We ran PET-OMat-S (machine-learned potential) on Cu3Au-type NbIr₃ and found that its polycrystalline P-wave velocity is 5.452 km/s, its transverse elastic wave velocity in the polycrystal is 3.228 km/s and its Debye temperature from elastic wave velocities is 430.1 K.

We ran PET-OMat-S (machine-learned potential) on WRu₃ (Pm3̄m) (constrained to the NbRu₃ lattice) and found that its polycrystalline P-wave velocity is 5.732 km/s, its transverse elastic wave velocity in the polycrystal is 3.237 km/s and its Debye temperature from elastic wave velocities is 436.2 K.

Measurements on Ge (Fd-3m) find a longitudinal speed of sound of 5400 m/s, or 5.4 km/s. Measurements on Ge (cubic, Fd-3m) find a transverse speed of sound of 3.207 km/s (0 K). Measurements on Ge (diamond structure, Fd-3m) find a Debye temperature of 370 K (approximate value). We ran GFN1-xTB (tight binding) on R8 germanium and found that its polycrystalline P-wave velocity is 4.420 km/s, its transverse elastic wave velocity in the polycrystal is 2.513 km/s and its Debye temperature from elastic wave velocities is 295.0 K.

Experiment gives LaO (Fm-3m) a Debye temperature of 305 K (polycrystal, calorimetric, normal-state heat capacity). We ran MACE-MPA-0 (machine-learned potential) on lanthanum monoxide (Fm3̄m) and found that its polycrystalline P-wave velocity is 5.667 km/s, its transverse elastic wave velocity in the polycrystal is 2.885 km/s and its Debye temperature from elastic wave velocities is 377.4 K.

We ran MACE-MPA-0 (machine-learned potential) on MgCu2-type SrAl2 (Fd-3m) and found that its polycrystalline P-wave velocity is 5.305 km/s, its transverse elastic wave velocity in the polycrystal is 3.248 km/s and its Debye temperature from elastic wave velocities is 372.2 K.

As measured, YAlO3 (Pnma) has a longitudinal speed of sound of 8.13 km/s (at room temperature, from the elastic moduli and density). As measured, YAlO3 (perovskite structure, Pnma) has a transverse speed of sound of 4.57 km/s (polycrystal). We ran MACE-MPA-0 (machine-learned potential) on cubic perovskite yttrium orthoaluminate and found that its polycrystalline P-wave velocity is 8.245 km/s, its transverse elastic wave velocity in the polycrystal is 4.904 km/s and its Debye temperature from elastic wave velocities is 744.8 K.

When unstrained LaN (B1, Fm-3m) is measured, the Debye temperature is 300 K (calorimetric, computed per mole of metal atoms, not per mole of all atoms, low-temperature specific heat). When LaN (Fm-3m) (on the lattice of TmN) is calculated with PET-OMat-S (machine-learned potential), the polycrystalline P-wave velocity is 6.383 km/s, the transverse elastic wave velocity in the polycrystal is 2.311 km/s and the Debye temperature from elastic wave velocities is 324.8 K.

When MgCr2O4 (Fd-3m) (on the lattice of MgTi2O4) is calculated with CHGNet 0.3.0 (machine-learned potential), the polycrystalline P-wave velocity is 6.787 km/s, the transverse elastic wave velocity in the polycrystal is 3.305 km/s and the Debye temperature from elastic wave velocities is 496.3 K.

When SiSn (Fm3̄m) is calculated with PBEsol, the polycrystalline P-wave velocity is 4.345 km/s, the transverse elastic wave velocity in the polycrystal is 2.040 km/s and the Debye temperature from elastic wave velocities is 245.1 K.

When CrAu₇ (Fm3̄m) is calculated with PET-OMat-S (machine-learned potential), the polycrystalline P-wave velocity is 2.566 km/s, the transverse elastic wave velocity in the polycrystal is 1.076 km/s and the Debye temperature from elastic wave velocities is 139.3 K.

We ran EAM (force field) on TiNi₃ (Pm3̄m) (constrained to the TiPt₃ lattice) and found that its polycrystalline P-wave velocity is 3.910 km/s, its transverse elastic wave velocity in the polycrystal is 1.787 km/s and its Debye temperature from elastic wave velocities is 240.6 K.

We ran PET-MAD-S 1.6 (machine-learned potential) on palladium monosilicide (P2₁3) and found that its polycrystalline P-wave velocity is 4.721 km/s, its transverse elastic wave velocity in the polycrystal is 1.634 km/s and its Debye temperature from elastic wave velocities is 228.6 K.

When ZnTe (F-43m) is measured, the longitudinal speed of sound is 3.8 km/s (298 K) and the Debye temperature is 215 K (zinc blende, effective value from Lamb-Mössbauer factor, 67Zn Mössbauer recoil-free fraction). When ZnTe (F-43m) is calculated with PET-OMat-S (machine-learned potential), the polycrystalline P-wave velocity is 3.484 km/s, the transverse elastic wave velocity in the polycrystal is 1.855 km/s and the Debye temperature from elastic wave velocities is 199.6 K.

Experimentally, AlAs (F-43m) has a longitudinal speed of sound of 5.7 km/s (approximate, derived from GaAs/AlAs superlattice line frequencies with elastic model, along growth axis, Raman folded acoustic phonons) and a Debye temperature of 416 K (single crystal). We ran r2SCAN on SC16 aluminum arsenide and found that its polycrystalline P-wave velocity is 5.920 km/s, its transverse elastic wave velocity in the polycrystal is 3.546 km/s and its Debye temperature from elastic wave velocities is 422.3 K.

We ran SevenNet-0 (machine-learned potential) on ruthenium aluminide (Pm3̄m) (constrained to the CoAl lattice) and found that its polycrystalline P-wave velocity is 7.267 km/s, its transverse elastic wave velocity in the polycrystal is 2.082 km/s and its Debye temperature from elastic wave velocities is 311.9 K.

When Mn₂SeTe (P4̄m2) is calculated with PBE (remark: not the ground state), the polycrystalline P-wave velocity is 3.751 km/s, the transverse elastic wave velocity in the polycrystal is 1.716 km/s and the Debye temperature from elastic wave velocities is 186.7 K.

When YHg (R-3m) is calculated with r2SCAN, the polycrystalline P-wave velocity is 3.288 km/s, the transverse elastic wave velocity in the polycrystal is 1.691 km/s and the Debye temperature from elastic wave velocities is 186.0 K.

When Sc₃GaC (Pm3̄m) is calculated with rev-vdW-DF2, the polycrystalline P-wave velocity is 7.363 km/s, the transverse elastic wave velocity in the polycrystal is 4.630 km/s and the Debye temperature from elastic wave velocities is 582.5 K.

We ran MACE-MPA-0 (machine-learned potential) on ZrCu2Ag (Fm-3m) and found that its polycrystalline P-wave velocity is 4.412 km/s, its transverse elastic wave velocity in the polycrystal is 2.120 km/s and its Debye temperature from elastic wave velocities is 281.1 K.

When FeNi3 (phase not stated) is measured, the Debye temperature is 400 K (calorimetric, approximate value, specific heat). We ran PET-OMat-S (machine-learned potential) on L12 FeNi₃ (Pm3̄m) and found that its polycrystalline P-wave velocity is 5.739 km/s, its transverse elastic wave velocity in the polycrystal is 3.298 km/s and its Debye temperature from elastic wave velocities is 490.3 K.

When WMo (Cmmm) is calculated with PBEsol, the polycrystalline P-wave velocity is 5.738 km/s, the transverse elastic wave velocity in the polycrystal is 3.075 km/s and the Debye temperature from elastic wave velocities is 409.6 K.

When Mg3Y2Bi4 (P-43m) is calculated with MACE-MPA-0 (machine-learned potential), the polycrystalline P-wave velocity is 2.982 km/s, the transverse elastic wave velocity in the polycrystal is 0.915 km/s and the Debye temperature from elastic wave velocities is 92.49 K.

When SrSi2 (P4332) is measured, the Debye temperature is 380 K (polycrystal, from elastic constants, quoted from Hashimoto et al.). We ran PBE on alpha-strontium disilicide and found that its polycrystalline P-wave velocity is 5.371 km/s, its transverse elastic wave velocity in the polycrystal is 2.967 km/s and its Debye temperature from elastic wave velocities is 343.4 K.

When Mo (bcc, Im-3m) is measured, the longitudinal speed of sound is 6.37 km/s (at 2.25 MHz) and the transverse speed of sound is 3.41 km/s (at 2.25 MHz). When Mo (phase not stated) is measured, the Debye temperature is 450 K (low temperature limit). We ran EAM (force field) on face-centered cubic molybdenum (remark: doubtful: the cell is unstable against strain in DFT) and found that its polycrystalline P-wave velocity is 4.747 km/s, its transverse elastic wave velocity in the polycrystal is 2.421 km/s and its Debye temperature from elastic wave velocities is 311.2 K.

As measured, unstrained GaAs (F-43m) has a longitudinal speed of sound of 5150 m/s, or 5.15 km/s, a transverse speed of sound of 3.35 km/s (300 K) and a Debye temperature of 362 K (273.2 K, calorimetric). When GaAs (F-43m) (on the lattice of GaP) is calculated with SevenNet-0 (machine-learned potential), the polycrystalline P-wave velocity is 4.676 km/s, the transverse elastic wave velocity in the polycrystal is 2.008 km/s and the Debye temperature from elastic wave velocities is 245.3 K.

We ran MACE-MPA-0 (machine-learned potential) on LiMg₂Hg (Fm3̄m) and found that its polycrystalline P-wave velocity is 3.420 km/s, its transverse elastic wave velocity in the polycrystal is 1.840 km/s and its Debye temperature from elastic wave velocities is 227.4 K.

We ran rigid-ion Morse (force field) on SrCaSn₂O₆ (Fm3̄m) and found that its polycrystalline P-wave velocity is 6.973 km/s, its transverse elastic wave velocity in the polycrystal is 4.019 km/s and its Debye temperature from elastic wave velocities is 562.0 K.

When GdAuSn (F4̄3m) is calculated with MACE-MPA-0 (machine-learned potential), the polycrystalline P-wave velocity is 3.670 km/s, the transverse elastic wave velocity in the polycrystal is 1.902 km/s and the Debye temperature from elastic wave velocities is 213.8 K.

When unstrained LuIn3 (Pm-3m) is measured, the Debye temperature is 151 K (single crystal, Grüneisen-Bloch fit to resistivity). When LuIn3 (Pm-3m) (on the lattice of LaIn3) is calculated with PBE, the polycrystalline P-wave velocity is 2.433 km/s, the transverse elastic wave velocity in the polycrystal is 1.272 km/s and the Debye temperature from elastic wave velocities is 140.2 K.

Experimentally, MoO3 (Pnma) has a Debye temperature of 340 K (calorimetric, specific heat). When cubic molybdenum trioxide is calculated with PBE, the polycrystalline P-wave velocity is 9.144 km/s, the transverse elastic wave velocity in the polycrystal is 5.109 km/s and the Debye temperature from elastic wave velocities is 704.1 K.

We ran PET-OMat-S (machine-learned potential) on MoCo₂ (Fd3̄m) and found that its polycrystalline P-wave velocity is 6.089 km/s, its transverse elastic wave velocity in the polycrystal is 3.558 km/s and its Debye temperature from elastic wave velocities is 513.5 K.

When Sc3CdC (Pm-3m) is calculated with PET-MAD-S 1.6 (machine-learned potential), the polycrystalline P-wave velocity is 6.457 km/s, the transverse elastic wave velocity in the polycrystal is 4.053 km/s and the Debye temperature from elastic wave velocities is 501.8 K.